First-principles data

crystal & space group & system & method & remark & result & lab value \\
\hline
ScInN2 & R-3m & Pb substituting for In, under -2% of biaxial strain in the (0001) plane ({111} on the underlying cubic axes), 1 in 7 & DFT (PBEsol) & doubtful & total spin moment m$_s$ of the cell 0.139 μB; largest on-site spin moment 0.031 μB & - \\
ScInGa$_2$O$_6$ & R3 & - & DFT (PBEsol) & - & electron effective mass 0.29 mₑ & - \\
AgBi$_2$S$_3$Br(010) surface & P2$_1$/m & thickness t = 4.0 Å & PBE+D3(BJ) & - & calculated direct band gap 1.502 eV & - \\
WAu$_3$ & Fm$\bar{3}$m & - & RPBE & doubtful: the cell and its end members may not have kept one structure & ΔE$_{mix}$ vs. Im$\bar{3}$m Au and Im$\bar{3}$m W 553.9 meV/atom & - \\
3C-SiC(110) surface & F$\bar{4}$3m & H-terminated 4.7 Å slab & RPBE+D3 & - & E$_{vac}$ − E$_{CBM}$ 2.4 eV & - \\
Ta$_3$VW$_2$N$_6$ & Pmm2 & N-site O (next to 4 Ta and 2 W), 8.33% O-doped & vdW-DF-cx & - & N(E) within ~0.4 eV of E$_F$ 0.408 states/eV per atom & - \\
AlNbO$_4$(010) surface & Pbcn & thickness t = 5.6 Å & revPBE & - & E$_{vac}$ − E$_{CBM}$ 3.4 eV & - \\
TlBiTe2 & R-3m & (11-20) surface, 9.0 Å film & DFT (PBE) & doubtful: it includes the strain energy of another functional's geometry & surface energy per unit area 0.2 J/m^2 & - \\
LaBi3 & Pm-3m & (111) surface, 5.8 Å film & vdW-DF2 & - & N(E) within ~0.2 eV of E$_F$ 1.041 states/eV per atom & - \\
BN & - & two-dimensional structure & hybrid DFT (HSE06) & - & IP 6.6 eV & - \\
In$_4$GaP$_5$ & Imm2 & - & DFT (PBEsol) & doubtful & static k value 14 & - \\
In$_5$P$_3$Sb$_2$(100) surface & Imm2 & thickness t = 6.5 Å & DFT (r2SCAN) & - & surface energy per unit area 0.6 J/m^2 & - \\
Sb3GaSeS3Te2 & Cm & sheet, 2 layers & PBEsol+D3(BJ) & doubtful & IP 5.5 eV & - \\
Fe$_3$Ni$_2$ & P4/mmm & Ni-site Co (site 2 of 2), 12.5% Co-doped & DFT (PBE) & - & lattice parameter a 2.506 Å; c-axis lattice parameter 18.17 Å; average distance from the dopant site to its 12 nearest neighbors 2.508 Å; per-atom volume change ΔV/V$_0$ 0.040 % & - \\
MgZnO$_2$ & R3m & - & HSEsol & - & calculated band-gap energy 3.2 eV & MgZnO2 (alloy, P63mc): band gap 4.5 eV (film) \\
In$_3$GaP$_2$As$_2$ & Fmm2 & - & PBE+D3(BJ) & doubtful: it includes the strain energy of another functional's geometry & formation energy referenced to the P$\bar{4}$m2 phases of In$_2$PAs and Ga$_2$PAs 7.349 meV/atom & - \\
hexagonal TaB$_2$ & - & neutral H in an interstitial position, 24-atom supercell & DFT (r2SCAN) & - & largest displacement of a host atom 0.083 Å & - \\
brizziite (NaSbO$_3$) & - & (11$\bar{2}$0) surface, thickness t = 5.3 Å & hybrid DFT (HSE06) & doubtful: the cells may differ in a second way, such as a distortion that only some of them made, so their differences needn't come from the stated change & calculated direct band gap 4.003 eV & bulk NaSbO3 (ilmenite, R-3): band gap 3.6 eV \\
Cr2TiS4 & C2/m & (001) surface, 15.8 Å film & DFT (PBEsol) & - & surface energy per unit area 0.4 J/m^2 & - \\
Ge3Si & P63mc & (10-10) surface, 7.0 Å film, hydrogen-capped & DFT (PBE) & - & IP 4.6 eV & - \\
CaSO$_4$ & P6$_2$22 & neutral vacancy on the S sublattice, pure-element reservoirs, 36-atom supercell & PET-OMat-S (machine-learned potential) & - & E$_{form}$ 8.9 eV & - \\
GaAl$_2$N$_3$(11$\bar{2}$0) surface & P3m1 & thickness t = 4.7 Å & DFT (PBEsol) & - & average distance from each atom to its closest neighbor 1.831 Å; slab thickness d between the centres of the outermost atoms 3.289 Å; minimum nearest-neighbour distance 1.788 Å & - \\
GeSi$_3$ & R3m & - & HSE06@PBE & - & calculated direct band gap 1.791 eV & - \\
PbCdSeTe(11$\bar{2}$0) surface & R3m & thickness t = 6.4 Å & DFT (PBEsol) & - & IP 4.9 eV & - \\
InGaAlP$_3$(11$\bar{2}$0) surface & P3m1 & thickness t = 4.0 Å & HSE03 & - & calculated direct band gap 2.702 eV & - \\
beta-LiAsSe$_2$(010) surface & - & thickness t = 5.4 Å & PW91 & - & calculated band-gap energy 1.0 eV & bulk LiAsSe2 (Cc): band gap 1.11 eV (powder) \\
A-type Sc$_2$O$_3$(0001) surface & - & thickness t = 5.5 Å & DFT (PBE) & - & E$_{vac}$ − E$_{CBM}$ 3.2 eV & - \\
InGaBi2 & P-4m2 & - & rSCAN & - & N(E) within ~0.4 eV of E$_F$ 0.314 states/eV per atom & - \\
CoNi$_2$Si$_6$(11$\bar{2}$0) surface & P$\bar{3}$m1 & thickness t = 7.5 Å & PET-OMat-S (machine-learned potential) & - & surface energy per unit area 1.4 J/m^2 & - \\
LaMn$_2$Ge$_2$(101) surface & I4/mmm & thickness t = 7.5 Å & DFT (PBEsol) & - & magnetic moment 1.0 Bohr magnetons per atom & - \\
InGaAlAs3 & P3m1 & neutral As vacancy (next to 3 Al and 1 In), 24-atom cell & DFT (PBEsol) & doubtful: the moment doesn't fit the electron count, so bands are partly filled on this k-mesh & calculated electronic gap between occupied and empty levels 0.000 eV & - \\
lonsdaleite (C) & - & (0001) surface, H-terminated 12.5 Å slab & PBE+D3(BJ) & - & IP 3.2 eV & - \\